Computed values

Compound; Symmetry; System; lab value; Theory; Remark; Result
LiZnP; F-43m, #216; -; -; r²SCAN; -; E_f -0.66 eV/atom
GeAsSe; P-3m1, #164; -; -; r2SCAN+rVV10; -; net spin moment 0.00 μB per atom
Rb6PdH2; I4/mmm, #139; -; -; r2SCAN+rVV10; the magnetic order is undecided; "largest atomic magnetic moment 0.01 μB; spontaneous magnetization 0.01 T; unsigned degree of spin polarisation at EF 6 %"
Na2Li2Ca8BiSb3O4; Pmmm, #47; carriers: both; -; HSE06; -; "HSE06 electron effective mass along the lightest direction 0.10 m_0; effective mass m* of electrons along the axis of largest mass from the HSE06 hybrid functional 0.38 m_0; assured HSE06 electron DOS effective mass 0.22 m_0; Nv*K* (electrons, HSE06) 1.2; assured HSE06 conduction-band complexity factor 1.2; minimum same-k energy spacing from the lowest conduction band to the next near the conduction band minimum in HSE06 1.31 eV"
Rb2Hg6S7; P4_2nm, #102; -; -; r2SCAN+rVV10; -; incompressibility 38 GPa
FeAlO3; R3c, #161; -; FeAlO3 (orthorhombic, Pna21): saturation moment per atom = 0.08 μB (powder, approximate, spontaneous magnetization per Fe); r2SCAN+U; -; "largest atomic magnetic moment 3.92 μB; spontaneous magnetization 0.00 T; energy change from FM to the most stable non-FM ordering -138 meV per magnetic atom"
chalcopyrite CuAlTe2; -; -; -; r2SCAN+rVV10; -; V/N 27.1 Å3/atom
VMoO5; P4/n, #85; -; ordered moment = 0.41 μB (for V, 2 K, neutron powder diffraction); r2SCAN+rVV10; -; "largest atomic magnetic moment 0.62 μB; spontaneous magnetization 0.00 T; energy change from FM to the most stable non-FM ordering -20 meV per magnetic atom"